Q: What does rVV10 give for trigonal Pb₂In₂S₃Po₂ (P-3m1)?
A: The V/N is 29 Å^3/atom.

Task: estimate the DFT (PBEsol) result for Ba2In2O5 (C2/m).
Answer: V/N 17 Å^3/atom
In experiments on Ba2In2O5 (Ima2), the volume is 16.97 Å³/atom (diffraction).

Task: estimate the r2SCAN meta-GGA result for monoclinic In₅GaAl₂N₂P₆ (Cm).
Answer: V/N 21 Å^3/atom

Task: estimate the DFT-LDA result for tetragonal Sc₂FeAl₄Sn₂ (I4/mmm).
Answer: V/N 18 Å^3/atom

Task: estimate the SevenNet-0 (machine-learned potential) result for Hf5ZrS2 (C2).
Answer: V/N 21 Å^3/atom

Q: What does r2SCAN meta-GGA give for orthorhombic YTaO₄ (Cmc2₁) (-1.5% uniaxial strain along [001])?
A: The V/N is 13 Å^3/atom.
Measurements on unstrained YTaO4 (P2/c) find a volume of 12.25 Å³/atom (diffraction).

Q: What does HSE06 hybrid DFT give for BaGa2B2Se7 (R32)?
A: The V/N is 33 Å^3/atom.

Task: estimate the r2SCAN+rVV10 result for monoclinic C₁₀H₂₄N₂NiO₆ (C2) (remark: doubtful: two programs disagree under rVV10).
Answer: V/N 8 Å^3/atom
Measurements on it find a volume of 8.98 Å³/atom (293 K, diffraction).

Task: estimate the DFT (PBEsol) result for GaAl5P6 (P31m) (+0.5% uniaxial strain along [11-20]).
Answer: V/N 20 Å^3/atom

Task: estimate the SOGGA11 result for orthorhombic Hf₃NbCN₂ (Imm2).
Answer: V/N 13 Å^3/atom

Task: estimate the r2SCAN meta-GGA result for orthorhombic NaTlO (Pmmn).
Answer: V/N 20 Å^3/atom

Task: estimate the DFT (PBEsol) result for CrRh2Te4 (C2/m).
Answer: V/N 22 Å^3/atom

Task: estimate the r2SCAN meta-GGA result for hexagonal Mn₆NiBi₂ (P-62m) (remark: not the ground state; doubtful: it relaxed to a cell whose proportions differ from the given one's by over 8%).
Answer: V/N 19 Å^3/atom

Task: estimate the r2SCAN meta-GGA result for Hf3CdC2 (P63/mmc) (+1.6% biaxial strain in the (11-20) plane).
Answer: V/N 16 Å^3/atom

Task: estimate the SOGGA result for Zr2HgAl (P4/mmm).
Answer: V/N 19 Å^3/atom

Q: What does DFT (PBEsol) give for orthorhombic SrLaNaSTe₂ (Cmcm)?
A: The V/N is 30 Å^3/atom.